MoVF<sub>6</sub> in I4/mmm, No. 139 / N12 / electronic DOS in a window of about ±0.4 eV centered on the Fermi energy 0.484 states/eV per atom / spin polarization around the Fermi energy 95.59 % / largest atomic spin magnetic moment 2.194 μ_B
Mo<sub>14</sub>NbCu in Cmmm, No. 65, pressure: 4 GPa / PBEsol / electronic DOS in a window of about ±0.4 eV centered on the Fermi energy 0.676 states/eV per atom
ScV2B6 in P6/mmm / BLYP+SOC / electronic DOS in a window of about ±0.4 eV centered on the Fermi energy 0.324 states/eV per atom
Ni<sub>2</sub>Pd<sub>2</sub>Ag<sub>4</sub>Fe<sub>11</sub>Mn in I4mm, No. 107 / r2SCAN / electronic DOS in a window of about ±0.4 eV centered on the Fermi energy 0.696 states/eV per atom / spin polarization around the Fermi energy -62.64 % / largest atomic spin magnetic moment 3.891 μ_B
ZrTi5S8 in Cmmm / BEEF-vdW / electronic DOS in a window of about ±0.4 eV centered on the Fermi energy 0.778 states/eV per atom
Cu<sub>2</sub>Ni<sub>3</sub>Ag in P-3m1, No. 164, keeping the CoNi<sub>3</sub>Cu<sub>2</sub> lattice / PBEsol / electronic DOS in a window of about ±0.4 eV centered on the Fermi energy 1.152 states/eV per atom / spin polarization around the Fermi energy -16.06 % / shear modulus (VRH average) 94.19 GPa / VRH Young's modulus 254.4 GPa / elastic constant C<sub>11</sub> 457.7 GPa / elastic constant C<sub>12</sub> 214.8 GPa
Pd2PtNi9 in P4/mmm / PBEsol+SOC / electronic DOS in a window of about ±0.4 eV centered on the Fermi energy 1.510 states/eV per atom / largest atomic spin magnetic moment 0.705 μ_B / maximum on-site orbital magnetic moment (absolute value) 0.107 μ_B
Pt<sub>2</sub>SnHfS<sub>8</sub> in P2/m, No. 10, +2% (001) biaxial strain, out-of-plane dimension fixed / LDA / electronic DOS in a window of about ±0.4 eV centered on the Fermi energy 0.232 states/eV per atom
CoMn<sub>15</sub> in Cmmm, No. 65 / PBEsol (remark: doubtful) / electronic DOS in a window of about ±0.4 eV centered on the Fermi energy 1.315 states/eV per atom / spin polarization around the Fermi energy 3.22 % / shear modulus (VRH average) 80.14 GPa / VRH Young's modulus 197.0 GPa / largest atomic spin magnetic moment 1.267 μ_B / Poisson's ratio ν<sub>H</sub> in the Hill approximation 0.229
PuNi3-type Ni<sub>3</sub>Y / r2SCAN / electronic DOS in a window of about ±0.4 eV centered on the Fermi energy 0.809 states/eV per atom / spin polarization around the Fermi energy -31.84 % / largest atomic spin magnetic moment 0.347 μ_B [measured: ordered moment = 0.073 μB (for Ni, neutron diffraction)]
In<sub>2</sub>SnGeGa<sub>2</sub>Se<sub>6</sub> in Amm2, No. 38, +0.75% isotropic strain within the (001) plane / HSE06 / electronic DOS in a window of about ±0.4 eV centered on the Fermi energy 0.323 states/eV per atom
NbTa in P4/nmm, No. 129 / PBEsol / electronic DOS in a window of about ±0.4 eV centered on the Fermi energy 1.348 states/eV per atom / total energy with respect to the Fd-3m-ordered phase -8.059 meV/atom